Calculated properties

rhombohedral Au3Fe3O8 (space group R32), -3% biaxial strain in the (0001) plane, other dimensions held by GGA-PBE => net spin moment 0.54 μ_B/atom
trigonal AlGa2N3 (space group P3m1), +4.5% biaxial strain in the (0001) plane, other dimensions held by HSE06@PBE => calculated band gap 2.85 eV [experiment: AlGa2N3 (alloy, P63mc): band gap 4.09 eV (film, photoluminescence peak)]
monoclinic HfMoO8V2 (space group P2) by RPBE => density of electronic states g(E) within roughly 0.4 eV on either side of the Fermi level 0.558 states/eV per atom, spin polarization near EF 93.76 %, maximum site-projected spin moment 1.632 μB
rock-salt titanium(III) nitride, +1% uniaxial strain along [001] by PBE+D3(BJ)-ATM => density of states at the Fermi energy 0.418 states/eV per atom, mean carrier speed at the Fermi energy 7.168 10⁵ m/s, strain energy 1.763 meV atom⁻¹, uniaxial stress σ (positive in tension) 5.871 GPa
rhombohedral FeO3Tl (space group R-3c), -2% biaxial strain in the (10-10) plane by GGA-PBE => net spin moment 0.59 μ_B/atom
zinc-blende indium monophosphide (space group F-43m) by GW (G0W0 from PBE) => calculated band gap 1.21 eV [experiment: band gap 1.35 eV (300 K)]
Li2CdPb (space group Fm-3m) by r2SCAN meta-GGA => bulk modulus B 36 GPa
hexagonal AgFeP (space group P-62m) by PET-OMat-S (machine-learned potential) => average volume per atom 15.0 Å³ per atom
ZnO (space group R-3m), on the lattice of NiO by PET-OMat-S (machine-learned potential) => GH 71.50 GPa, Young's modulus E in the Hill approximation 194.1 GPa, C11 321.4 GPa, C12 178.5 GPa, C13 180.2 GPa, C33 320.4 GPa [experiment: unstrained ZnO (P63mc): Young's modulus 123 GPa; unstrained ZnO (hexagonal, P63mc): shear modulus 45 GPa (293 K, polycrystal average from single-crystal data)]
trigonal LaLuO3 (lanthanum lutetium oxide) (space group P3m1), +1.6% biaxial strain in the (0001) plane by MACE-MPA-0 (machine-learned potential) => strain energy 5.407 meV atom⁻¹, mean in-plane stress σ∥ (positive = tensile) 3.596 GPa
FeS (iron monosulfide), ultrathin sheet by GGA-PBE (remark: without LO-TO splitting) => top zone-centre optical mode 404 1/cm
Mg3SeTe2 (space group Imm2), +1.5% uniaxial strain along [100] by PET-MAD-S 1.6 (machine-learned potential) => average volume per atom 31.2 Å³ per atom
trigonal CdHgTe3Zn (space group P3m1), -3.6% biaxial strain in the (0001) plane by GGA-PBEsol => lowest ω_opt(Γ) (< 0 if imaginary) 21.32 1/cm
rhombohedral CdMg2O5Zn2 (space group R3m), +2.25% biaxial strain in the (10-10) plane, other dimensions held by DFT-LDA => calculated band gap 0.47 eV
Zn2GeSiN4 (space group P21), +3% biaxial strain in the (100) plane by GGA-PBE => longest Ge–neighbour distance in the first coordination sphere 1.903 Å, relative change in the (100) interplanar spacing -1.706 %
B2 ScAl (space group Pm-3m) by optB88-vdW (remark: without LO-TO splitting) => top zone-centre optical mode 267 1/cm
tetragonal In2Te5 (diindium pentatelluride) (space group I4/m) by MACE-MPA-0 (machine-learned potential) => lowest ω_opt(Γ) (< 0 if imaginary) 37.27 1/cm
WMoO6 (space group Pmma) by HSE06@PBE => calculated min. direct gap 1.770 eV
trigonal AlGaIn2N4 (space group P3m1), +0.5% biaxial strain in the (11-20) plane by PET-OMAD-S (machine-learned potential) => strain energy 0.615 meV atom⁻¹, mean in-plane stress σ∥ (positive = tensile) 1.467 GPa
monoclinic Al2As3GaIn3P3 (space group Cm), -2% uniaxial strain along [001] by GGA-PBE => average volume per atom 24.9 Å³ per atom
monoclinic Ta2O5 (ditantalum pentoxide) (space group C2/m), -1.5% biaxial strain in the (001) plane by GGA-PBE (remark: doubtful) => harmonic average of the effective mass of holes over crystal directions 1.067 m0
rhombohedral Al2Te3 (dialuminum tritelluride) (space group R3) by GGA-PBEsol (remark: doubtful) => average high-frequency dielectric constant 8.912, n_avg (long-wavelength limit, mean over directions) 2.985
Rb2Pd3Se4 (space group Fddd), -0.75% biaxial strain in the (001) plane by MACE-MPA-0+D3(BJ) (machine-learned potential) => average volume per atom 25.8 Å³ per atom
double perovskite BiCs2I6Na, -0.75% biaxial strain in the (111) plane by GGA-PBE => average volume per atom 48.7 Å³ per atom